Calculations on rock-salt RbBr [Fm-3m] (on the r2SCAN+rVV10 structure) with G₀W₀@r2SCAN, plus r2SCAN's shift by spin-orbit coupling yield a calculated band gap of 7.2 eV. When it is measured, the band gap is 7.2 eV.
With rVV10, we obtain for CsCl-type PdLu [Pm-3m] a formation energy of -0.9 eV per atom.
Calculations on Cr2HgS4 [Fd-3m] with r2SCAN+D4 yield a calculated band gap of 0.4 eV. Experimentally, Cr2HgS4 (Fd-3m) has an optical gap of 1.4 eV (optical absorption edge).
With HSE06+D3, we obtain for β-FeSO4 (remark: D3 may have made this false) a formation energy of -1.6 eV per atom. As measured, FeSO4 (phase not stated) has a formation enthalpy of -928.4 kJ/mol (298 K).
With DFT-HSE06, we obtain for BiAgP2Se6 [R-3] a calculated least direct gap of 2.44 eV. Experimentally, it has a smallest direct gap of 1.67 eV (at 20 K, by thermoreflectance, on a thin flake).
Calculations on bcc Nb with rVV10 yield a bulk modulus of 171 GPa. Experiment gives it a bulk modulus of 170.2 GPa (298 K, isothermal).
With PBEsol-1/2, we obtain for chalcopyrite GaAgSe2 (structure relaxed at the r²SCAN level) a calculated band gap of 1.6 eV. When it is measured, the band gap is 1.83 eV.
With OFR2, we obtain for α-Ta5Si3 [I4/mcm] a volume of 16 Å³ per atom. In the lab, it shows a volume of 15.76 Å³/atom (diffraction).